Simulation summary

Q: What does DFT (PBEsol) give for the (100) surface of Ba2Au [I4/mcm] (7.8 Å film)?
A: The surface formation energy is 0.26 J/m2.

Task: estimate the DFT (PBEsol) result for a two-dimensional (2D) nanosheet of Hf3Ti2S4Se6.
Answer: theoretical energy gap between occupied and unoccupied states 0.000 eV

Q: What does DFT (PBEsol) give for BaCuSn [P4/nmm]?
A: The volume is 27.7 Å3/atom.

Q: What does BLYP give for NiAgCu2 [P4/mmm]?
A: The density of electronic states g(E) within roughly 0.4 eV on either side of the Fermi level is 0.654 states/eV per atom.

Task: estimate the DFT (r2SCAN) result for the neutral Ti_Pt defect in Ti2PtNiAl2 [P-6m2] (vs. pure elements, 36 atoms/cell) (remark: doubtful).
Answer: E_f 2.25 eV

Task: estimate the r2SCAN+rVV10 result for the neutral V_K defect in CsKNiC4N4 [C2/c] (vs. pure elements, 44 atoms/cell) (remark: doubtful: it includes the strain energy of another functional's geometry).
Answer: E_f 4.98 eV

Q: What does hybrid DFT (HSE06) give for a (001)-oriented surface of oP10-chromium tetraboride (4.2 Å thick)?
A: The theoretical VBM–CBM gap is 0.00 eV.

Task: estimate the WC result for the Cd_Zn defect in Sr2ZnO3 [Pnma] (1/8 substitution).
Answer: theoretical max. energy gap near E_F 2.494 eV and theoretical energy gap between occupied and unoccupied states 2.494 eV

Task: estimate the DFT (PBEsol) result for Sr8SiGe3O16 [P1].
Answer: electron effective mass 0.41 m0

Q: What does LAK give for BaPtGaSnGe [Aem2] (remark: doubtful: it includes the strain energy of another functional's geometry)?
A: The ΔH_f is -0.62 eV/atom.

Q: What does hybrid DFT (HSE06) give for the Au_Hg defect in Ba2Hg [I4/mmm] (1/9 substitution)?
A: The density of electronic states g(E) within roughly 0.4 eV on either side of the Fermi level is 0.824 states/eV per atom.

Q: What does DFT (r2SCAN) give for a (11-20)-oriented surface of ZrPdAg [P6_3/mmc] (7.1 Å thick) (remark: doubtful)?
A: The density of electronic states g(E) within roughly 0.2 eV on either side of the Fermi level is 0.948 states/eV per atom.

Task: estimate the DFT (r2SCAN) result for a (10-10)-oriented surface of MgPtSn [P-62m] (10.7 Å thick).
Answer: vacuum work function 4.48 eV

Task: estimate the DFT (r2SCAN) result for a (010)-oriented surface of Sc6Te3SeS2 [C2/m] (17.4 Å thick).
Answer: density of electronic states g(E) within roughly 0.2 eV on either side of the Fermi level 0.618 states/eV per atom

Task: estimate the r2SCAN+rVV10 result for a two-dimensional (2D) nanosheet of WReS4 [Pmmn] (1L).
Answer: vacuum work function 4.49 eV

Task: estimate the DFT (r2SCAN) result for a neutral O vacancy (next to 1 Pt and 2 Sn) in a sheet of SnPt2O6 (27-atom cell, from the pure elements).
Answer: E_f 3.45 eV

Q: What does optB88-vdW give for SrScPt2In [I-4m2]?
A: The density of electronic states g(E) within roughly 0.4 eV on either side of the Fermi level is 0.668 states/eV per atom.

When AuIn2 (Fm-3m) is measured, the band gap is 0 eV (a metal, no gap).
Task: estimate the DFT (PBEsol) result for AuIn2 [I4/mcm].
Answer: theoretical VBM–CBM gap 0.00 eV

Q: What does BLYP give for TiMo2TaSi4 [Pmm2]?
A: The density of electronic states g(E) within roughly 0.4 eV on either side of the Fermi level is 0.496 states/eV per atom.

Q: What does DFT (PBEsol) give for Ca3Ni7Si2 [R-3m]?
A: The density of electronic states g(E) within roughly 0.4 eV on either side of the Fermi level is 0.567 states/eV per atom, the Voigt–Reuss–Hill shear modulus is 54.66 GPa, the Young's modulus (Voigt–Reuss–Hill average) is 141.1 GPa, the elastic constant C11 is 176.5 GPa, the elastic constant C12 is 69.51 GPa and the elastic constant C13 is 77.36 GPa.

Q: What does DFT (r2SCAN) give for the neutral Hf_Fe defect in Hf2FePtSb2 [I-42d] (24-atom host supercell)?
A: The mean outward displacement of first-shell atoms from the defect site is 0.134 Å and the displacement d_max of the most displaced host atom is 0.166 Å.

Q: What does DFT (LDA) give for a (001)-oriented surface of MgCuP [P4/nmm] (18.3 Å thick)?
A: The ionization potential (IP) is 3.25 eV.

In experiments on SrRuO3 (Pnma), the volume is 12.08 Å³/atom (diffraction).
Q: What does MS2 give for cubic SRO [Pm-3m]?
A: The volume is 12.2 Å3/atom.

Task: estimate the DFT (r2SCAN) result for Ag4TeSe3S2 [Cm].
Answer: density of electronic states g(E) within roughly 0.4 eV on either side of the Fermi level 0.461 states/eV per atom

Q: What does hybrid DFT (HSE06) give for AgSnZnMnSe4 [C2]?
A: The magnetic moment is 0.50 Bohr magnetons per atom.

Task: estimate the DFT (PBEsol) result for KLaZrSnO6 [I-4] (remark: doubtful: the cell and its end members may not have kept one structure).
Answer: formation energy referenced to the I-42m phases of KLaSn2O6 and KLaZr2O6 -15.51 meV atom⁻¹

Task: estimate the EAM (force field) result for a (10-11)-oriented surface of Pt3Ag2 [R-3m] (9.6 Å thick).
Answer: surface formation energy 1.84 J/m2

Q: What does DFT (PBEsol) give for a (001) film of YS (about 11 Å thick, with Gd for the outermost Y)?
A: The vacuum work function is 2.32 eV.

Q: What does DFT (r2SCAN) give for Ag2GaBO4 [I-4] (remark: doubtful)?
A: The hole effective mass m_h* harmonically averaged over directions is 3.067 m0.

Task: estimate the DFT (LDA) result for Co2Ni2Cu [P-3m1].
Answer: density of electronic states g(E) within roughly 0.2 eV on either side of the Fermi level 0.912 states/eV per atom, spin polarization P close to the Fermi level -58.57 % and largest on-site spin moment 1.536 Bohr magnetons

Q: What does r2SCAN+SOC give for a (010)-oriented surface of VPd11 [Cmmm] (5.8 Å thick)?
A: The density of electronic states g(E) within roughly 0.2 eV on either side of the Fermi level is 1.216 states/eV per atom.

Task: estimate the WC result for a (111)-oriented surface of strontium [Im-3m] (5.4 Å thick).
Answer: density of electronic states g(E) within roughly 0.2 eV on either side of the Fermi level 0.664 states/eV per atom